HISS+SOC run on monoclinic InGa2Te2Se (Cm), (001) biaxial strain, ε = -3% finished: calculated Eg (direct) = 2.013 eV
HSE06+D3(BJ) run on Cu2SbPS8 (C2) finished: calculated Eg (direct) = 1.776 eV
PBEsol run on rhombohedral CaZrN2 (R-3m) finished: calculated Eg (direct) = 0.983 eV
PBEsol run on La4N2S2Se (C2/m) finished: calculated Eg (direct) = 1.278 eV
LDA run on trigonal ZrTi2SSe5 (P3m1), at the lattice parameters of ZrSn2SSe5 (remark: doubtful: the gap is so narrow that the bands may be crossed or inverted) finished: calculated Eg (direct) = 0.156 eV
HSE06 run on tetragonal NaAlSnS4 (I-4) finished: calculated Eg (direct) = 3.892 eV
PBEsol+U run on tetragonal AgZnPO4 (I-4), (001) biaxial strain, ε = -1.6% finished: calculated Eg (direct) = 2.305 eV
AM05 run on tetragonal Be2SSe (P-4m2), (100) biaxial strain, ε = +1% finished: calculated Eg (direct) = 2.670 eV
HSE06 run on rhombohedral Al8PAs7 (R3m) finished: calculated Eg (direct) = 2.836 eV
TPSSh run on orthorhombic Sc2In3N5 (Imm2) finished: calculated Eg (direct) = 1.554 eV
HSE06 run on hexagonal PbZnSSe (P6_3mc) finished: calculated Eg (direct) = 2.114 eV
vdW-DF3-opt1 run on monoclinic TlCdFBr2 (P2_1/m) finished: calculated Eg (direct) = 3.080 eV
HISS run on CsKH2S2 (Pm) finished: calculated Eg (direct) = 4.605 eV
HSE06 run on CaIrO3-type MgGeO3 finished: calculated Eg (direct) = 4.767 eV; vs measured: MgGeO3 (Pbca): optical gap 5.68 eV (polycrystal, 295 K, diffuse reflectance)
DD-r2SCANH run on monoclinic Cs3RbCu2P2 (Pm) finished: calculated Eg (direct) = 2.110 eV
r2SCAN run on Sc2GeS4 (C2/m) finished: calculated Eg (direct) = 1.276 eV